Simulation summary

At the r²SCAN+D3(BJ) level, C$_{18}$H$_{12}$P$_4$ (space group P$\bar{1}$) shows an electron band mass of 1.11 mₑ.
At the mBEEF level, rutile VO$_2$ (space group P4$_2$/mnm) (strained +1.5% in shear between [110] and [001]) shows a magnetic moment of 0.33 μB per atom.
At the PET-OMAD-S+D3(BJ) (machine-learned potential) level, akimotoite (MgSiO3) (space group R-3) (-1.5% biaxial strain in the (11-20) plane) shows a V/N of 8.5 Å³ per atom. When unstrained MgSiO3 (R-3) is measured, the volume is 8.75 Å³/atom (diffraction).
At the r²SCAN level, SnSeO$_5$ (space group C2/c) shows an electron band mass of 0.45 mₑ.